DFT results

compound & space group & case & measured & theory & remark & mean atomic volume [Å^3/atom] \\
\hline
Ti5Mo3 & Im-3m, no. 229 & - & - & MACE-MPA-0 (machine-learned potential) & - & 16.0 \\
CoMo3 & Immm & +0.5% uniaxial strain along [001] & - & SevenNet-l3i5 (machine-learned potential) & - & 14.7 \\
Ga5PBi3Sb & R3m, no. 160 & - & - & PET-OMAD-S (machine-learned potential) & - & 28.5 \\
TiPt2Se6 & P-3m1 & at 8 GPa & - & GFN1-xTB (tight binding) & - & 17.1 \\
NiAs-type niobium monosulfide & P6_3/mmc, no. 194 & initialized in the NiAs-type phase & volume 15.42 Å³/atom (diffraction) & HSE06 & - & 15.2 \\
NbWSi2C4 & P3m1, no. 156 & - & - & GGA-PBEsol & - & 11.7 \\
Sb2AsBi9 & P1 & - & - & LDA & - & 32.2 \\
cadmium selenide & Fm-3m, no. 225 & (110) in-plane biaxial strain of -1.2% & unstrained CdSe (P63mc): volume 28.05 Å³/atom (diffraction) & MS2 & - & 22.4 \\
CsRb2MgBr5 & Immm, no. 71 & (100) in-plane biaxial strain of -1.5% & - & LDA & - & 33.7 \\
K2ThCu2S4 & C2/m, no. 12 & (100) in-plane biaxial strain of +1.5% & - & GGA-PBEsol & - & 22.9 \\
FeTaF6 & Fm-3m, no. 225 & under uniaxial strain of +2% in the [001] direction & - & r²SCAN & - & 16.4 \\
TlGaF4 & P4/mmm, no. 123 & - & - & GGA-PBEsol & doubtful: two programs disagree under PBEsol & 15.7 \\
Fe2CoPtNi2 & P4mm, no. 99 & (110) in-plane biaxial strain of -1.6% & - & HSE06 & doubtful: it relaxed to a cell whose proportions differ from the given one's by over 8% & 12.5 \\
Cd4MgZnSe5Te & Cm, no. 8 & (001) in-plane biaxial strain of -3% & - & PET-OMat-S (machine-learned potential) & - & 28.5 \\
In2AgSn2 & P3m1, no. 156 & - & - & r²SCAN & - & 26.4 \\
AgPS & Pnma, no. 62 & - & - & HSE06 & - & 21.0 \\